compound & symmetry & case & functional & remark & result & experiment \\
\hline
Ta2Nb2Cr6CoNi & P2/m & - & DFT (PBEsol) & - & density of states within about 0.4 eV of the Fermi level 1.252 states/eV per atom & - \\
Pt4Cd3Al & I4/mmm, #139 & - & HSE12s & - & theoretical band gap 0.00 eV & - \\
monoclinic RbCN & - & under an applied pressure of 0.5 GPa & AM05 & - & theoretical smallest direct gap 5.186 eV & - \\
AgGaS2 (silver gallium sulfide) & P3m1, #156 & - & DFT-LDA & - & hole mass (harmonic mean over directions) 0.513 m_e & - \\
Pb3SnBeTe5 & R3m & - & MACE-MPA-0 (machine-learned potential) & without LO-TO splitting & highest zone-center phonon frequency 284 cm-1 & - \\
InAlAsSb & Pmmn, #59 & - & DFT (PBEsol) & - & formation energy 0.00 eV/atom & - \\
CuGaO2 (copper gallium oxide) & Pna21, #33 & (010) biaxial strain, ε = -2.4% & HSE06 hybrid DFT & - & longest distance from Cu to its first shell of neighbours 2.278 Å; strain normal to the (010) plane 2.769 % & - \\
Y4RuNi3 & I4/mmm, #139 & 42% unlike-species pairs, I4/mmm ordering & r2SCAN meta-GGA & - & density 6.825 g/cm³; mean distance to the nearest neighbour 2.912 Å; lattice constant a 4.769 Å; lattice constant c 27.07 Å & - \\
CaFeOS & Cmc21, #36 & - & MACE-MPA-0 (machine-learned potential) & - & bulk modulus 52 GPa & - \\
Sr2AsBr & R-3m, #166 & fixed Sr2AsCl cell & DFT-LDA & - & hole mass (harmonic mean over directions) 0.511 m_e & - \\
MnNF & Pmn21, #31 & under an applied pressure of 4 GPa & DFT-LDA & - & volume 9.1 Å³/atom & - \\
CsBrF6 (cesium hexafluorobromate) & R-3m, #166 & uniaxial strain ε = -3% along [0001] & DFT (PBEsol) & doubtful & mean electron effective mass 2.13 m_e & - \\
Pt3Ge & I4/mcm & at 3 GPa & vdW-DF-cx & doubtful: the average over energy may be far from the value at the Fermi level itself, and can even change the other way & density of states within about 0.2 eV of the Fermi level 0.258 states/eV per atom & - \\
HfPt8 & I4/mmm & - & MACE-MPA-0 (machine-learned potential) & - & volume 16.0 Å³/atom & - \\
CdHgMn2S4 & I-42m & - & r2SCAN meta-GGA & - & density 4.796 g/cm³; mean distance to the nearest neighbour 2.463 Å; lattice constant a 5.768 Å; lattice constant c 11.47 Å; mean distance from the Mn site to its 4 nearest neighbours 2.432 Å & - \\
CaLaGeSn & Amm2 & - & HSE06 hybrid DFT & - & theoretical band gap 0.00 eV & - \\
C6H4BBrO2 & C2/c, #15 & (001) biaxial strain, ε = -2.25% & rVV10 & - & volume 11.2 Å³/atom & unstrained C6H4BBrO2 (C2/c): volume 12.09 Å³/atom (120 K, diffraction) \\
Ruddlesden-Popper barium orthostannate & - & uniaxial strain ε = -1% along [110] & HSE06 hybrid DFT & - & volume 16.3 Å³/atom & unstrained Ba2SnO4 (I4/mmm): volume 16.17 Å³/atom (diffraction) \\
CaSnC2O6 & R-3, #148 & - & TM & - & median energy of the optical transitions 7.209 eV & - \\
Y3Sb2Te & P-3m1, #164 & - & MACE-MPA-0 (machine-learned potential) & - & bulk modulus 57 GPa & - \\
MgCdBe2Te4 & P3m1 & - & r2SCAN meta-GGA & doubtful & mean electron effective mass 0.23 m_e & - \\
HfZr2Ru4Ge4 & Immm & - & PET-OMat-S (machine-learned potential) & without LO-TO splitting & highest zone-center phonon frequency 296 cm-1 & - \\
AgCu3Ga3 & I4mm, #107 & - & DFT (PBEsol) & - & density of states within about 0.2 eV of the Fermi level 0.277 states/eV per atom & - \\
BClBrI & P21/m, #11 & (010) biaxial strain, ε = +1% & HSE06+D3 & - & theoretical smallest direct gap 4.731 eV & - \\
MnNi6Zn & P-6m2 & -2.4% uniaxial strain along [1-100] & DFT (PBEsol) & - & volume 10.8 Å³/atom & - \\
Mn4GaGe3 & R3, #146 & - & r2SCAN meta-GGA & - & net magnetic moment 1.17 μB/atom & - \\
SnS & P21/m & +1.5% biaxial strain in the (010) plane & HSE06 hybrid DFT & - & theoretical band gap 0.81 eV & unstrained SnS (Pnma): band gap 1.1 eV \\
URhAl & P-62m, #189 & uniaxial strain ε = +1.5% along [0001] & HSE06 hybrid DFT & - & theoretical band gap 0.00 eV & unstrained URhAl (P-62m): band gap 0 eV (a metal, no gap) \\
YGa12 & Fm-3m, #225 & - & r2SCAN meta-GGA & - & formation energy 0.01 eV/atom & - \\
CN & Pnnm & at 8 GPa & TASK & doubtful: the k-points may have missed a band edge, or a crossing of bands & mean electron effective mass 0.85 m_e & - \\
BaBi2Nb2O9 (barium bismuth niobate) & I4/mmm, #139 & - & r2SCAN+D3(BJ) & - & lattice constant a 3.936 Å; lattice constant c 24.48 Å; density 7.751 g/cm³; mean distance to the nearest neighbour 2.110 Å & a = 3.941, c = 25.638 Å (tetragonal Aurivillius (n=2), ceramic, 300 K, powder XRD) \\
Mn2AlB2 MAB phase & Cmmm & +2% uniaxial strain along [001] & HISS & doubtful: the cells may be in different spin or electronic states, so their differences needn't come from the stated change & volume 9.8 Å³/atom & unstrained Mn2AlB2 (Cmmm): volume 9.35 Å³/atom (diffraction) \\